Computed values

MoPdTe4 (space group P-3m1, #164), at 1 GPa
functional: rev-vdW-DF2
atomic volume: 24.8 A^3/atom

ordered Si0.375Ge0.625 (space group Cm, #8)
functional: LAK
atomic volume: 22.6 A^3/atom

ordered Sn1.5Ge1.5N4 (space group P-6, #174), -3% biaxial strain parallel to (0001)
functional: GGA-PBEsol
atomic volume: 13.5 A^3/atom

ordered LiAgSnSb1.5As0.5 (space group Fmm2, #42), -2.4% biaxial strain parallel to (100)
functional: GGA-PBE
atomic volume: 26.5 A^3/atom

GeIn2O7Si (space group Cm, #8)
functional: r²SCAN
atomic volume: 12.5 A^3/atom

Ga5InN6 (space group Cm, #8)
functional: SevenNet-0 (machine-learned potential)
atomic volume: 12.4 A^3/atom

Se7Te2 (space group P1, #1)
functional: GGA-PBEsol
atomic volume: 25.6 A^3/atom

O6Pb2SnTi (space group P4/mmm, #123), at 10 GPa
functional: MACE-MPA-0 (machine-learned potential)
atomic volume: 12.5 A^3/atom

InO7ScSi2 (space group C2, #5)
functional: GGA-PBEsol
atomic volume: 11.7 A^3/atom

Al2As4Ga3N (space group R3m, #160)
functional: MACE-MPA-0 (machine-learned potential)
atomic volume: 21.3 A^3/atom

F3Fe2O9V4 (space group P1, #1)
functional: PBE+U
atomic volume: 11.1 A^3/atom

W
functional: GGA-PBE
atomic volume: 16.1 A^3/atom
measured: volume = 15.85 Å³/atom (298 K, diffraction)